First-principles data

With r²SCAN+SOC, we obtain for neutral platinum on the yttrium site in Pt₂RhY (space group P4/mmm, No. 123) (32-atom cell) a density of states N(E) averaged over approximately EF ± 0.4 eV of 0.846 states/eV per atom.

Calculations on the (110) facet of Al₄GaCo₅ (space group P4/mmm, No. 123) (4.0 Å film) with r2SCAN yield a largest single-site spin moment (m_max) of 1.574 μB.

Calculations on Cr substituting for Ag in AgAlO2 (space group P63/mmc) (1 in 8) with PBEsol yield a net μ_spin per cell of 4.995 μB and a largest single-site spin moment (m_max) of 3.346 μB.

With r²SCAN+SOC, we obtain for neutral xenon at an interstitial site in Mg₂Ca₆Ba (space group P4/mmm, No. 123) (36-atom cell) a density of states N(E) averaged over approximately EF ± 0.4 eV of 1.068 states/eV per atom.

With HSEsol, we obtain for AlB2-type TiB2 (space group P6/mmm) a density of states N(E) averaged over approximately EF ± 0.4 eV of 0.109 states/eV per atom.

With r2SCAN, we obtain for a (001) thin film of IrTiSc (about 8 Å thick (on the ordered crystal's own axes), with La for the outermost Sc) a density of states N(E) averaged over approximately EF ± 0.2 eV of 0.844 states/eV per atom, an electron spin polarization in an energy window around EF of -3.82 % and a largest single-site spin moment (m_max) of 0.558 μB.

Calculations on the (010) facet of Hg₃STe₂ (space group Imm2, No. 44) (6.7 Å film) with LDA (remark: doubtful: it includes the strain energy of another functional's geometry) yield a surface energy of 0.29 J/m^2.

With HSE06, we obtain for the (10-10) surface of BaSn2Te3 (space group P-3m1) (15.9 Å film) a computed band gap of 1.00 eV.

Calculations on mercury substituting for indium in In₂Ge₂O₇ (space group Fd3̄m, No. 227) (1 in 8) with HSE06 yield a computed maximum gap around the Fermi energy of 2.327 eV, a computed electronic gap between occupied and empty levels of 0.000 eV, a net μ_spin per cell of 1 μB and a largest single-site spin moment (m_max) of 0.162 μB. In the lab, undoped In2Ge2O7 (C2/m) shows a band gap of 4.43 eV.

With PET-OMAD-S (machine-learned potential), we obtain for BaSi₂ (space group Cmmm, No. 65) a V/N of 24.4 A^3/atom. Experiment gives BaSi2 (P-3m1) a volume of 25.20 Å³/atom (diffraction).

Calculations on ZrHfI₂Br₂Cl₂ (space group C2, No. 5) with LDA (remark: doubtful: it includes the strain energy of another functional's geometry) yield a formation energy per atom of -1.76 eV atom⁻¹.

Calculations on silicon substituting for carbon in ZnTa₄C₂P (space group P6̄m2, No. 187) (1 in 8) with r2SCAN yield a density of states N(E) averaged over approximately EF ± 0.4 eV of 0.307 states/eV per atom.

Calculations on aluminum substituting for silicon (next to 3 Hf, 1 Si and 5 Ti) in Ti₃Hf₂Si₄ (space group P2₁/c, No. 14) (6.25% Al) with PBEsol yield a density of states N(E) averaged over approximately EF ± 0.4 eV of 0.626 states/eV per atom.

Calculations on the (010) facet of AlGaTe₃ (space group Cc, No. 9) (6.3 Å film) with LDA (remark: doubtful: it includes the strain energy of another functional's geometry) yield a surface energy of 0.47 J/m^2.

With WC, we obtain for La₂NTe (space group P4/nmm, No. 129) a density of states N(E) averaged over approximately EF ± 0.2 eV of 0.463 states/eV per atom.

Calculations on a neutral Pd vacancy in Mg3Pd4Al (space group I4/mmm) (32-atom cell) with BEEF-vdW yield a density of states N(E) averaged over approximately EF ± 0.4 eV of 0.383 states/eV per atom.

Calculations on tantalum substituting for niobium in V₄NbTi (space group F4̄3m, No. 216) (1 in 4) with PBEsol yield a density of states N(E) averaged over approximately EF ± 0.4 eV of 1.593 states/eV per atom.

With r²SCAN+rVV10, we obtain for a neutral Sc vacancy (site 1 of 2) in Sc3ZrGa12 (space group P4/mmm) (32-atom cell, from the pure elements) a formation energy of 2.64 eV.

With r2SCAN, we obtain for In₄SSeTe₄ (space group Cm, No. 8) a density of states N(E) averaged over approximately EF ± 0.4 eV of 0.198 states/eV per atom.

With WC, we obtain for HgCdTe₂ (space group Pmn2₁, No. 31) (remark: doubtful: it includes the strain energy of another functional's geometry) an E_mix (ref. CdTe and HgTe, both P42/mnm) of 4.368 meV/atom.

With r²SCAN+SOC, we obtain for a neutral missing nitrogen atom (next to 1 Al, 3 Sc and 2 Y) in Al₂Sc₃YN₆ (space group C2/m, No. 12) (36-atom cell, from the pure elements) (remark: doubtful: it includes the strain energy of another functional's geometry) a formation energy of 3.92 eV.

Calculations on the (001) facet of WTa₂Ge₃Si₃ (space group C2, No. 5) (13.2 Å film) with PBEsol yield a surface energy of 2.10 J/m^2.

With r2SCAN, we obtain for ZnCd₃Se₄ (space group I4̄2m, No. 121) a C44 of 26.19 GPa, a Poisson's ratio (Hill) of 0.351, an aggregate compressional wave velocity VP of 3.805 km s⁻¹, a polycrystalline shear wave velocity of 1.823 km s⁻¹ and a Debye temperature from elastic constants of 203.2 K.

With r2SCAN, we obtain for the (100) facet of Pb₂SeTe (space group Pmn2₁, No. 31) (11.4 Å film) a CBM depth below vacuum of 3.96 eV.

Calculations on cadmium substituting for aluminum (site 3 of 3) in Al₂GaInP₄ (space group P4̄m2, No. 115) (1 in 8) with BLYP (remark: doubtful: it includes the strain energy of another functional's geometry) yield a substitution energy E_sub of 2.22 eV.

With HSE06, we obtain for a neutral missing rhodium atom (14-fold site) in Rh₃HfGe₂ (space group P6₃/mmc, No. 194) (36-atom cell) a density of states N(E) averaged over approximately EF ± 0.4 eV of 0.309 states/eV per atom.

Calculations on arsenic substituting for cadmium in zinc-blende CdS (space group F4̄3m, No. 216) (1 in 16) with r2SCAN yield a length of lattice vector a of 5.906 Å, a ⟨d⟩ from the doped site to its 4 NNs of 2.534 Å and a relative change in volume per atom of 0.963 %.

Calculations on SrBaNa₂B₂O₆ (space group Cm, No. 8) with GW (G₀W₀@r²SCAN) yield a computed band gap of 6.28 eV.

Calculations on the (110) facet of Fe₃Ta₂La (space group P4/mmm, No. 123) (8.6 Å film) with r2SCAN yield a separation of the film's two opposite outermost atomic planes of 8.009 Å.

With rMS-RPBEl, we obtain for a neutral missing selenium atom (site 2 of 2) in Pt₂TiS₂Se₄ (space group P3̄m1, No. 164) (36-atom cell) a density of states N(E) averaged over approximately EF ± 0.4 eV of 0.347 states/eV per atom.

Calculations on the (110) facet of Pt₈Ru (space group I4/mmm, No. 139) (17.6 Å film) with HISS yield a workfunction of 5.76 eV.

Calculations on LiSbO₂ (space group P2₁/m, No. 11) with SOGGA yield a computed band gap of 3.05 eV.